Simulation summary

Within WC, NiSi2 (Fm-3m) is found to have a density of states within about 0.2 eV of the Fermi energy of 0.297 states/eV per atom and a ⟨vF⟩ of 6.627 10⁵ m/s.

Within r2SCAN+rVV10, the (10-10) surface of wurtzite CdTe (P63mc) (16.2 Å film) is found to have an electron affinity of 4.13 eV. Experimentally, CdTe (zinc blende, F-43m) has an electron affinity of 4.3 eV.

Within SevenNet-l3i5 (machine-learned potential), beta-beryllium monoxide is found to have a cell volume per atom of 7.3 Å^3/atom. Experiment gives it a volume of 6.97 Å³/atom (diffraction).

The (11-20) surface of TaWN2 (P-6m2) (7.3 Å film) was studied in PBE, where its E_vac − EF equals 4.52 eV.